Calculated properties

MS2 predicts that VAg<sub>2</sub>PO<sub>6</sub> (space group C2/m, monoclinic) has a computed min. direct gap of 2.064 eV.

HSE03 gives GaScAg<sub>4</sub>B<sub>2</sub>S<sub>8</sub> (space group C2, monoclinic) a computed min. direct gap of 2.822 eV.

HSE06 hybrid DFT predicts that barium tetragermanate (BaGe<sub>4</sub>O<sub>9</sub>) (space group P321, trigonal) ((11-20) in-plane biaxial strain of +1.6%) has a computed min. direct gap of 5.118 eV.

HSE06 hybrid DFT gives Ca4TeSF4 (space group Cmmm) a computed min. direct gap of 3.618 eV and a median of the energy distribution of optical transitions of 6.816 eV.

PBEsol0 predicts that C<sub>6</sub>HF<sub>5</sub>O (space group Cc, monoclinic) (under uniaxial strain of -2% in the [100] direction) has a computed min. direct gap of 5.017 eV.

OFR2 predicts that PbMg2SeTe2 (space group Cm) has a computed min. direct gap of 2.010 eV.

r2SCAN meta-GGA predicts that Cd<sub>3</sub>BeS<sub>4</sub> (space group I-42m, tetragonal) (under uniaxial strain of +1% in the [110] direction) has a computed min. direct gap of 2.118 eV.

GW (G0W0 from r2SCAN) predicts that tungsten bronze Nb<sub>5</sub>LaK<sub>2</sub>O<sub>15</sub> ((001) in-plane biaxial strain of -3.6%) has a computed min. direct gap of 3.490 eV.

evGW0@r2SCAN gives B-tantala (space group C2/c, monoclinic) (uniaxially strained by +2.25% along [100], zero transverse strain) a computed min. direct gap of 4.940 eV. In the lab, unstrained Ta2O5 (Amm2) shows a band gap of 4.0 eV (powder, diffuse reflectance).

HSE06+D3(BJ) gives BNH<sub>2</sub> (space group P4<sub>3</sub>2<sub>1</sub>2, tetragonal) (pressurized to 2 GPa) a computed min. direct gap of 6.548 eV and a harmonic mean of the directional hole effective masses of 5.761 m_0.

evGW@r2SCAN predicts that ZnHg<sub>3</sub>STe<sub>3</sub> (space group R3m, rhombohedral) (+1.8% shear deformation between [11-20] and [0001]) has a computed min. direct gap of 0.369 eV.

DD-r2SCANH predicts that SbPS<sub>2</sub>Se<sub>2</sub> (space group P1, triclinic) has a computed min. direct gap of 1.956 eV.

HSE06 hybrid DFT predicts that Na<sub>2</sub>SrS<sub>2</sub> (space group I4/mmm, tetragonal) has a computed min. direct gap of 3.281 eV.

AK13 gives Hg<sub>2</sub>CdS<sub>2</sub>Se (space group C2, monoclinic) a computed min. direct gap of 1.791 eV.

r2SCAN meta-GGA predicts that HfSnPt2S8 (space group C2/m) has a computed min. direct gap of 1.159 eV.

sX-LDA predicts that RhAsS (space group Pmn21) has a computed min. direct gap of 1.632 eV.

HLE16 gives GeZrF<sub>6</sub> (space group Cmme, orthorhombic) a computed min. direct gap of 4.523 eV.

r2SCAN-L gives Pt<sub>2</sub>SnSSe<sub>5</sub> (space group P3m1, trigonal) ((0001) in-plane biaxial strain of -2.4%) a computed min. direct gap of 1.151 eV.

r2SCAN meta-GGA gives Sn<sub>4</sub>Pb<sub>6</sub>Se<sub>4</sub>TeS<sub>5</sub> (space group Pm, monoclinic) a computed min. direct gap of 0.506 eV.

revPBE0 gives C14H10N4 (space group P-1) a computed min. direct gap of 4.323 eV.

PBE0@PBE predicts that MgHg7O8 (space group Cm) has a computed min. direct gap of 1.611 eV.

HSE06+D3(BJ) predicts that C<sub>12</sub>H<sub>16</sub>Cl<sub>4</sub>N<sub>2</sub>O<sub>6</sub>Pt (space group P-1, triclinic) (pressurized to 8 GPa) (remark: doubtful: the cell isn't fully relaxed) has a computed min. direct gap of 2.481 eV and a harmonic mean of the directional hole effective masses of 1.918 m_0.

HISS predicts that thiourea (CH<sub>4</sub>N<sub>2</sub>S) (space group P2<sub>1</sub>/c, monoclinic) (pressurized to 4 GPa) has a computed min. direct gap of 5.821 eV and a harmonic mean of the directional hole effective masses of 1.728 m_0.

HSEsol gives HgMgLi<sub>2</sub>N<sub>2</sub> (space group R3m, rhombohedral) a computed min. direct gap of 0.436 eV and a harmonic mean of the directional hole effective masses of 0.364 m_0.

SCAN0 predicts that CuYBaS<sub>2</sub>Te (space group Cmcm, orthorhombic) has a computed min. direct gap of 2.224 eV.

r2SCAN meta-GGA gives MgZnS2 (space group Pmc21) (-2.4% uniaxial strain along [010]) a computed min. direct gap of 3.229 eV.

HSE06+D3 gives C<sub>2</sub>H<sub>6</sub>Cl<sub>2</sub>SO (space group P2<sub>1</sub>, monoclinic) a computed min. direct gap of 3.869 eV.

HISS+SOC predicts that Pb<sub>4</sub>Sb<sub>6</sub>S<sub>13</sub> (space group P1, triclinic) (pressurized to 1 GPa) has a computed min. direct gap of 1.651 eV.

mBJ gives InGa3Al2N6 (space group C222) a computed min. direct gap of 2.838 eV.

HSE06 hybrid DFT gives Cs3ScF6 (space group Fm-3m) a computed min. direct gap of 8.540 eV and a harmonic mean of the directional hole effective masses of 1.516 m_0.

GW (G0W0 from HSE06) predicts that CuSrSeF (space group P4/nmm, tetragonal) has a computed min. direct gap of 2.556 eV. In the lab, CuSrSeF (P4/nmm) shows a band gap of 2.8 eV (film, UV-vis-NIR optical transmission).

r2SCAN+D3(BJ) gives C4H6N4O4 (space group R-3) a computed min. direct gap of 3.396 eV.